Calculated properties

According to HSEsol, the (100) surface of SrCrMn2F8 (Cmmm) (7.0 Å film) (remark: not the ground state) has a maximum atom-resolved spin moment of 4.387 μB.
According to r2SCAN+rVV10, Ca2Mn2VO8 (C2) has a maximum atom-resolved spin moment of 2.689 μB.
According to DFT-r2SCAN, Vac_O[0] (site 3 of 8) in Mo3 Na2 O16 Te3 (C2, monoclinic) (supercell of 24 atoms) (remark: doubtful: the result may have an error that comes from the set-up or the analysis) has a maximum atom-resolved spin moment of 0.506 μB.
According to PBEsol+U, Cs2 F4 V1 (I4/mmm, tetragonal) (remark: not the ground state) has a maximum atom-resolved spin moment of 2.734 μB.
According to DFT-HSE06, Nb_U in Cs2 S4 U1 (I4/mmm, tetragonal) (1-in-5 replacement) has a maximum atom-resolved spin moment of 0.106 μB.
According to DSH, Cd substituting for Si in diamond cubic Si (Fd-3m) (1 in 54) has a maximum atom-resolved spin moment of 0.157 μB.
According to rVV10, orthorhombic copper metagermanate (remark: not the ground state) has a maximum atom-resolved spin moment of 0.646 μB.
According to mBEEF, MoBiF6 (R-3) has a maximum atom-resolved spin moment of 2.619 μB.
At the DFT-r2SCAN level, Mn1 Te4 Zn3 (P-42m, tetragonal) shows a maximum atom-resolved spin moment of 4.477 μB.
According to r2SCAN+rVV10, Ba2 O9 V3 (P21, monoclinic) has a maximum atom-resolved spin moment of 0.768 μB.
At the SOGGA level, melilite-type Sr2MnGe2O7 shows a maximum atom-resolved spin moment of 4.375 μB. When it is measured, the ordered moment is 3.99 μB (for Mn, 2.5 K, neutron powder diffraction).
According to r2SCAN+rVV10, F6 Re1 Sr1 (Fm-3m, cubic) has a maximum atom-resolved spin moment of 1.772 μB.